With r2SCAN+rVV10, we obtain for CsNO2 (P3121) a B0 of 22 GPa.

Calculations on the potassium sodium magnesium telluride KNaMgTe2 (#2) with DFT (PBE) yield a B0 of 16 GPa.

With r2SCAN+rVV10, we obtain for AgPtTe4 (P-3m1) a B0 of 74 GPa.

With r2SCAN meta-GGA, we obtain for EuPtSn (Pnma) a B0 of 88 GPa.

Measurements on MoB2 (P6/mmm) find a bulk modulus of 317 GPa (powder, synchrotron XRD in a diamond anvil cell to 32.1 GPa). Calculations on α-MoB2 (P6/mmm) with r2SCAN meta-GGA yield a B0 of 314 GPa.

With r2SCAN meta-GGA, we obtain for BAsS4 (#82) a B0 of 35 GPa.

With r2SCAN meta-GGA, we obtain for Gd2Ni3B3C2 (P4/nmm) a B0 of 178 GPa.

With r2SCAN+rVV10, we obtain for Cs2C7N10 (#1) a B0 of 24 GPa.

Calculations on Lu2Pd4ZnSn intermetallic (#123) with DFT (PBE) yield a B0 of 113 GPa.

Calculations on V6IrPt (Pm-3) with r2SCAN meta-GGA yield a B0 of 247 GPa.

Calculations on DyWB3 (P21/m) with DFT (PBE) yield a B0 of 212 GPa.

With r2SCAN meta-GGA, we obtain for the calcium thallium nitride Ca3TlN (#221) a B0 of 53 GPa.